Within GGA-PBEsol, GaAl5PAs5 in P3m1 (+2.4% biaxial strain in the (0001) plane) (remark: doubtful) is found to have a static dielectric constant κ of 12.

tellurium in P3121 (+1.5% shear strain between [0001] and [1-100]) was studied in r²SCAN, where its strain energy Es equals 0.606 meV atom⁻¹ and its shear stress σs equals 0.350 GPa.

Within revTPSS, GaBP2 in P3m1 (+1.5% biaxial strain in the (0001) plane) is found to have a strain energy Es of 4.980 meV atom⁻¹ and a mean in-plane stress σ∥ (positive = tensile) of 3.495 GPa.

Within LDA, MgCdSi2P4 in I-4 is found to have a hole conductivity effective mass (directional harmonic mean) of 0.344 m₀.

ordered K0.75Na0.25Cl in Cmmm was studied in mTASK, where its CBM effective mass equals 0.53 m₀.

Within BEEF-vdW, hexagonal MnCoGe is found to have a mean atomic volume of 12 A^3/atom.

NiAs-type aluminium arsenide in P63/mmc was studied in vdW-DF3-opt1, where its mean atomic volume equals 18 A^3/atom. As measured, AlAs (F-43m) has a volume of 22.67 Å³/atom (diffraction).

Within PET-OMat-S (machine-learned potential), W3IrPt2 in P4/mmm (remark: without LO-TO splitting) is found to have a top zone-centre optical mode of 184 cm⁻¹.

rubidium indium molybdate in P-3m1 was studied in LDA (remark: without LO-TO splitting), where its top zone-centre optical mode equals 998 cm⁻¹.

Within CHGNet 0.3.0+D3(BJ) (machine-learned potential), ordered Cd0.5Mg0.5S in Pmn21 (+2.4% uniaxial strain along [001]) is found to have a mean atomic volume of 24 A^3/atom.

Within GGA-PBEsol, Be2Ge2P3Sb in C2 (remark: doubtful: the gap is so narrow that the bands may be inverted) is found to have a CBM effective mass of 0.31 m₀.

TiV2TaSi4 in Pmm2 was studied in r²SCAN, where its calculated density equals 6.500 g/cm³, its mean nearest-neighbour (NN) spacing equals 2.551 Å, its a-axis length equals 2.947 Å, its lattice parameter b equals 7.996 Å, its c-axis lattice parameter equals 4.803 Å and its ⟨d⟩ from the V site to its 6 NNs equals 2.519 Å.

cobalt monoaluminide in P213 was studied in r²SCAN, where its calculated density equals 6.066 g/cm³, its mean nearest-neighbour (NN) spacing equals 2.356 Å, its a-axis length equals 4.548 Å and its ⟨d⟩ from the Co site to its 7 NNs equals 2.438 Å. In the lab, CoAl (cubic, Pm-3m) shows a density of 6.04 g/cm³ (theoretical density).

Mg2ScGe in P4/mmm was studied in HSE06, where its mean atomic volume equals 19 A^3/atom.

Within MS-B86bl, Ni7Al in I4/mmm (-1.5% biaxial strain in the (100) plane) is found to have a magnetic moment of 0.4 μB/atom.

Within GGA-PBEsol, HfMoTi2N4 in Pmmm is found to have an E_f of -1.5 eV per atom.

LiBa4AuC2O10 in I-42m was studied in GGA-PBEsol, where its bulk modulus K equals 74 GPa.

TiGe2O6 in P-31m was studied in rigid-ion Morse (force field), where its bulk modulus K equals 241 GPa.

Sr6ZrO8 in Fm-3m was studied in vdW-DF3-opt2, where its calculated lowest direct band-gap energy E_dir equals 3.781 eV.

MgScCuPt in P4mm was studied in GGA-PBEsol, where its E_f equals -0.6 eV per atom.

titanium(II) selenide in Pm-3m was studied in r²SCAN, where its room-temperature resistivity equals 36 uOhm cm.

Ca3MgCu2 in P4/mmm (-1% biaxial strain in the (100) plane) was studied in HSE06, where its wavenumber of the lowest-lying optical phonon at the Brillouin zone centre (negative if imaginary) equals 67.60 cm⁻¹.

Within GGA-PBEsol, Zr4InN2S in P-6m2 is found to have a density of states N(E) averaged over approximately EF ± 0.2 eV of 0.384 states/eV per atom, an isotropic shear modulus μ (Hill approximation) of 87.66 GPa, an E_Hill of 222.7 GPa, a C11 of 258.8 GPa, a C12 of 112.0 GPa and a C13 of 109.8 GPa.

Co4Zn in I4/m (at 8 GPa) was studied in r²SCAN, where its ΔV/V equals -3.827 %.